Simulation summary

PBE run on cubic perovskite BaZrO₃ (remark: without LO-TO splitting) finished: highest optical phonon frequency at Γ = 469 cm⁻¹ [experimental value: highest zone-centre phonon 516 cm⁻¹ (cubic perovskite, single crystal, infrared reflectivity with Kramers-Kronig analysis)]
r2SCAN run on hexagonal ZrN in P6₃/mmc, +1% uniaxial strain along [0001], other dimensions held (remark: without LO-TO splitting) finished: highest optical phonon frequency at Γ = 602 cm⁻¹
r2SCAN run on fluorite-type CoSi₂, -4.5% biaxial strain in the (001) plane (remark: without LO-TO splitting) finished: highest optical phonon frequency at Γ = 399 cm⁻¹
EAM (force field) run on CsCl-type NiAl (remark: without LO-TO splitting) finished: highest optical phonon frequency at Γ = 274 cm⁻¹
PBE+D4 run on trigonal S in P3₁21, +1.6% biaxial strain in the (11-20) plane (remark: without LO-TO splitting) finished: highest optical phonon frequency at Γ = 455 cm⁻¹ [experimental value: unstrained S (Fddd): highest zone-centre phonon 477 cm⁻¹ (the highest of the modes with A_g symmetry, below 20 K, by vibrational spectroscopy)]
PBE+D3(BJ) run on trigonal WMoS₃Te in P3m1 (remark: without LO-TO splitting) finished: highest optical phonon frequency at Γ = 451 cm⁻¹
PBEsol run on rhombohedral LiTaO₃ in R3̄c (remark: without LO-TO splitting) finished: highest optical phonon frequency at Γ = 904 cm⁻¹
PBE run on orthorhombic GaInAsSb in Pmm2 (remark: without LO-TO splitting) finished: highest optical phonon frequency at Γ = 214 cm⁻¹
MACE-MPA-0 (machine-learned potential) run on Ru, -1.2% biaxial strain in the (11-20) plane (remark: without LO-TO splitting) finished: highest optical phonon frequency at Γ = 229 cm⁻¹
PBEsol run on AgI in F-43m, started as I-4m2 (remark: without LO-TO splitting) finished: highest optical phonon frequency at Γ = 107 cm⁻¹ [experimental value: AgI (P63mc): highest zone-centre phonon 112 cm⁻¹ (nanostructure, Raman scattering)]
PBE+D3(BJ) run on 2H-WSe₂, +3% biaxial strain in the (0001) plane (remark: without LO-TO splitting) finished: highest optical phonon frequency at Γ = 297 cm⁻¹ [experimental value: unstrained WSe2 (P63/mmc): highest zone-centre phonon 310 cm⁻¹ (resonant Raman scattering)]
PBE run on TaVS5 in Pmm2 (remark: without LO-TO splitting) finished: highest optical phonon frequency at Γ = 608 cm⁻¹
PET-MAD-S 1.6+D3(BJ) (machine-learned potential) run on rock-salt BaTe (remark: without LO-TO splitting) finished: highest optical phonon frequency at Γ = 101 cm⁻¹
LDA run on CuAu-ordered InGaSb₂ (remark: without LO-TO splitting) finished: highest optical phonon frequency at Γ = 206 cm⁻¹
MACE-MPA-0 (machine-learned potential) run on rhombohedral Zr₃Si₃N₈ in R3 (remark: without LO-TO splitting) finished: highest optical phonon frequency at Γ = 696 cm⁻¹
PBEsol run on tetragonal La₂O₂Te in I4/mmm (remark: without LO-TO splitting) finished: highest optical phonon frequency at Γ = 420 cm⁻¹
SevenNet-0 (machine-learned potential) run on rhombohedral InGaNAs in R3m (remark: without LO-TO splitting) finished: highest optical phonon frequency at Γ = 479 cm⁻¹
PBEsol run on cubic BaSe in Fm3̄m, on the lattice of BaTe (remark: without LO-TO splitting) finished: highest optical phonon frequency at Γ = 63 cm⁻¹
PET-OMAD-S (machine-learned potential) run on La3Si2N3O4 in Immm (remark: without LO-TO splitting) finished: highest optical phonon frequency at Γ = 930 cm⁻¹
rigid-ion Morse (force field) run on tetragonal SrAl₂TiO₆ in I4̄2m (remark: doubtful: it relaxed to a cell whose proportions differ from the given one's by over 8%; without LO-TO splitting) finished: highest optical phonon frequency at Γ = 877 cm⁻¹
PET-OMAD-S (machine-learned potential) run on SnO, 2D slab (remark: doubtful: it relaxed to a cell whose proportions differ from the given one's by over 8%; without LO-TO splitting) finished: highest optical phonon frequency at Γ = 564 cm⁻¹
PBEsol run on Si5Ge3 in P-43m, -1.5% uniaxial strain along [110] (remark: without LO-TO splitting) finished: highest optical phonon frequency at Γ = 473 cm⁻¹
r2SCAN+rVV10 run on trigonal Sn₃SSeTe in P3m1 (remark: without LO-TO splitting) finished: highest optical phonon frequency at Γ = 196 cm⁻¹
EAM (force field) run on TaW7 in P2/m (remark: without LO-TO splitting) finished: highest optical phonon frequency at Γ = 232 cm⁻¹